Computed values

* Ga2TeSe (space group P3m1), sheet, 3 layers: LDA calculated E_g (direct) 0.853 eV [observed: GaTe0.5Se0.5 (alloy, monoclinic, C2/m): band gap 1.8 eV (nanostructure, photoluminescence)]
* rock-salt LiI(001) surface, 8.9 Å film: LAK calculated E_g (direct) 5.236 eV [observed: bulk LiI (Fm-3m): band gap 5.9 eV]
* GeBi2S2Te2 (space group R3m), sheet, 1 layer: r²SCAN+rVV10 calculated E_g (direct) 0.423 eV
* BiLiCl4 (space group C2/m), sheet, 2 layers: LDA (VWN) calculated E_g (direct) 2.947 eV
* rock-salt PbTe(001) surface, 6.4 Å film: PBEsol calculated E_g (direct) 1.132 eV [observed: bulk PbTe (rocksalt, Fm-3m): smallest direct gap 0.32 eV (300 K, direct)]
* GaInN2(11-20) surface (space group P3m1), 5.0 Å film: HSE06@PBE calculated E_g (direct) 1.665 eV [observed: In0.5Ga0.5N (alloy, wurtzite, P63mc): band gap 1.75 eV (film, 295 K, optical absorption)]
* YLaS3(11-20) surface (space group P3m1), 9.0 Å film: HSE06@PBE calculated E_g (direct) 3.475 eV [observed: bulk YLaS3 (P21/m): band gap 2.0 eV (at an unstated temperature)]
* GaAl2P3 (space group P3m1), (11-20) surface, 7.7 Å film: HSE06@PBE calculated E_g (direct) 2.269 eV
* K2S3(100) surface (space group Cmc2_1), 14.7 Å film: PBE0@PBE calculated E_g (direct) 3.090 eV
* Ag2NaSbS4(100) surface (space group I-42m), 9.1 Å film: LDA calculated E_g (direct) 1.220 eV
* CuNaO2(010) surface (space group C2/m), 8.3 Å film: PBE calculated E_g (direct) 0.638 eV
* beta-GaS (space group P63/mmc): HSE06@PBE calculated E_g (direct) 2.447 eV [observed: smallest direct gap 2.8 eV (298 K, approximate one-photon absorption edge)]